Ba4Au2CuAgAs4 (Imm2) by PET-MAD-S 1.6 (machine-learned potential) => VRH shear modulus G 30.88 GPa, Young's modulus E in the Hill approximation 77.33 GPa, highest Γ-point phonon frequency of the simulation cell 175.9 1/cm, enthalpy of mixing ΔH_mix from the P-6m2 end members Ba2AuCuAs2 and Ba2AuAgAs2 -2.568 meV atom⁻¹, polycrystalline Poisson's ratio ν (Hill average) 0.252, polycrystalline longitudinal elastic wave velocity vl 3.585 km/s
InGa4N3Sb2 (R3m) by HSE06 => D(E) averaged from about 0.2 eV below to about 0.2 eV above EF 0.229 states/eV per atom
HfNi2Si3 (P-4m2) by r²SCAN => heat of formation -0.47 eV/atom
CoIrNi2Cu8 (I4/mmm) by optPBE-vdW => volume per atom 12.1 Å³/atom
YbAg2Si2 (Fmmm) by TPSS (remark: 4f levels left out) => computed bandgap 0.00 eV
FrInTe2 (P63/mmc) by PET-MAD-S 1.6 (machine-learned potential) => wavenumber of the lowest-lying optical phonon at the Brillouin zone centre (negative if imaginary) 24.03 1/cm
scandium(III) telluride (C2/c), at 4 GPa by PBEsol => wavenumber of the lowest-lying optical phonon at the Brillouin zone centre (negative if imaginary) 43.01 1/cm
K3Ag2AuCl6 (C2/m) by r²SCAN (remark: without LO-TO splitting) => ω_max(Γ) 336 1/cm
Sr2Na2NiO2Se2 (I4/mmm) by r²SCAN (remark: doubtful) => wavenumber of the lowest-lying optical phonon at the Brillouin zone centre (negative if imaginary) -29.76 1/cm
Cs2MgH4 (I4/mmm) by PBEsol => wavenumber of the lowest-lying optical phonon at the Brillouin zone centre (negative if imaginary) 62.57 1/cm, average high-frequency dielectric constant 3.850, orientationally averaged refractive index in the long-wavelength limit 1.962, double refraction (ne − no) -0.073
TlLiCu2Br4 (I222) by PET-OMAD-S (machine-learned potential) (remark: without LO-TO splitting) => ω_max(Γ) 304 1/cm
CuAl7 (P4/mmm), lattice parameters set to AgAl7 values by r²SCAN => resistivity ρ at 300 K 5.2 μΩ-cm
Ta3In (P4/mmm), -1.2% biaxial strain in the (100) plane by rev-vdW-DF2 => D(E) averaged from about 0.2 eV below to about 0.2 eV above EF 0.575 states/eV per atom, average electron speed at the Fermi level 3.558 10⁵ m/s, strain energy per atom 3.800 meV atom⁻¹, average in-plane stress (σxx + σyy)/2 (tensile > 0) -2.554 GPa
In2S2Se (Imm2) by LDA => heat of formation -0.56 eV/atom
Nb3V3AlSn (R3) by HSE06 => heat of formation -0.16 eV/atom
ordered Sn0.5Ge0.2Si0.3 (R3m) by HSE06 => volume per atom 27.9 Å³/atom
LaRuSi3 (I4mm) by HSE06 (remark: without LO-TO splitting) => ω_max(Γ) 392 1/cm
K2AgYI6 (R3) by evGW0@PBEsol => computed Eg (direct) 4.782 eV
Ag2FeVS4 (Amm2) by TM (remark: not the ground state) => D(E) averaged from about 0.4 eV below to about 0.4 eV above EF 0.419 states/eV per atom, spin polarization P close to the Fermi level 45.66 %, largest on-site spin moment 2.997 Bohr magnetons
HfSc3Ni2 (Fmm2) by HSE06 => wavenumber of the lowest-lying optical phonon at the Brillouin zone centre (negative if imaginary) 82.83 1/cm
GaAl3N3P (Amm2), uniaxial [010] strain of -0.5% by r²SCAN => computed bandgap 0.00 eV
NaRa2O6Br (Fm-3m) by PBEsol => K0 85 GPa
TaCu (Cmcm) by optB88-vdW => volume per atom 15.0 Å³/atom
CuPt-ordered GaAlAs2 (R3m), -1.5% biaxial strain in the (0001) plane by PBEsol => strain energy per atom 5.546 meV atom⁻¹, average in-plane stress (σxx + σyy)/2 (tensile > 0) -2.520 GPa
PbZnS2 (Pmn21) by DD-RSH-CAM => computed Eg (direct) 3.305 eV
HfNb2N (P4/nmm) by PBEsol => resistivity ρ at 300 K 33.4 μΩ-cm
MnP-type nickel monosilicide, uniaxial [010] strain of +0.75% by r²SCAN => computed bandgap 0.00 eV; vs expt.: unstrained NiSi (Pnma): band gap 0 eV (a metal, no gap)
MoCr7 (I4/mmm), under biaxial strain of +2% in the (001) plane by SCAN => D(E) averaged from about 0.2 eV below to about 0.2 eV above EF 0.636 states/eV per atom
LaMo2Si2C (P4/mmm) by r²SCAN => resistivity ρ at 300 K 51.4 μΩ-cm
Sr2CaRuO6 (I4/m) by r²SCAN => computed bandgap 0.00 eV
In3O4I (P4/mmm) by PBEsol (remark: without LO-TO splitting) => ω_max(Γ) 603 1/cm
fluorine (R-3m), at 6 GPa by HSE06+D3 => computed bandgap 5.41 eV